* CuCdOS (P4/nmm), +1.5% biaxial strain in the (100) plane: r2SCAN (remark: without LO-TO splitting) highest-frequency Γ mode without LO–TO splitting 603 1/cm
* Zn4CdSe2Te3 (R3m), -2% uniaxial strain along [1-100]: r2SCAN mean atomic volume 27.2 A^3/atom
* ordered Mg0.25Cd0.75O (P-43m), +1.5% uniaxial strain along [110]: PBEsol computed band gap 0.38 eV
* Ga3Co6NbTi2 (Immm): MACE-MPA-0 (machine-learned potential) maximum zone-centre vibrational frequency of the computational cell 261.9 1/cm, mixing energy relative to TiCo2Ga and NbCo2Ga in the Fm-3m structure -1.183 meV/atom
* MoVC2 (P63/mmc): RPA@r²SCAN E_form -0.19 eV per atom
* AlPdTi (P63/mmc): MACE-MPA-0 (machine-learned potential) lowest Γ-point phonon frequency excluding acoustic modes (imaginary reported as negative) 53.73 1/cm
* Ag2PdY3 (P4/mmm): PET-MAD-S 1.6 (machine-learned potential) lowest Γ-point phonon frequency excluding acoustic modes (imaginary reported as negative) 55.51 1/cm
* hexagonal Pd2Ge (P-62m), +3% biaxial strain in the (0001) plane: SOGGA11 mean atomic volume 15.7 A^3/atom
* TlScGeI6 (P312): GLLB-SC hole effective mass m_h* harmonically averaged over directions 3.590 m_e
* Hf3TiCN3 (Immm): rev-vdW-DF2 N(E) within ~0.2 eV of E_F 0.305 states/eV per atom
* CaPb2S3 (P-3m1): PET-OMat-S (machine-learned potential) E_form -1.07 eV per atom
* Hf2GeN4 (I-42d), +2.4% uniaxial strain along [001], other dimensions held: HSE06 computed band gap 2.83 eV
* PdInSn (F-43m): HSE06 mean atomic volume 22.1 A^3/atom
* TiSnTe4 (P2/m): rVV10 mean atomic volume 31.3 A^3/atom
* WC-type RuB, +2.4% biaxial strain in the (11-20) plane: PET-OMAD-S (machine-learned potential) (remark: without LO-TO splitting) highest-frequency Γ mode without LO–TO splitting 525 1/cm
* Hg3Zn2SeTe4 (R3m): optB88-vdW E_form -0.24 eV per atom
* BiSBr (P21/m), -0.8% biaxial strain in the (100) plane: r²SCAN+D3(BJ) (remark: without LO-TO splitting) highest-frequency Γ mode without LO–TO splitting 267 1/cm [lab value: BiSBr (Pnma): highest zone-centre phonon = 287 cm⁻¹ (at room temperature, by Raman spectroscopy, on crystals)]
* BiAgSe (Pnma): PBEsol (remark: without LO-TO splitting) highest-frequency Γ mode without LO–TO splitting 189 1/cm
* Au2BaSiTe3Se (P1), -0.8% uniaxial strain along [100]: HSE06 a 6.969 Å, lattice parameter b 7.124 Å, c 6.984 Å, ρ 6.491 g cm⁻³, mean distance to the closest neighbouring atom 2.578 Å, minimum first-shell coordination distance d_min of Te 2.525 Å
* Cd3FeCu2O6 (C2/m): AM05 E_form -0.79 eV per atom
* Al5P2AsBi2 (C2): r2SCAN (remark: doubtful) CBM effective mass 0.31 m_e
* RuZr2Si2 (P4/mbm): PBEsol mean atomic volume 16.3 A^3/atom
* Rh2SrB2N (I4/mmm): HSE06 (remark: without LO-TO splitting) highest-frequency Γ mode without LO–TO splitting 1186 1/cm
* RuNbC (P3m1): r2SCAN mean atomic volume 12.9 A^3/atom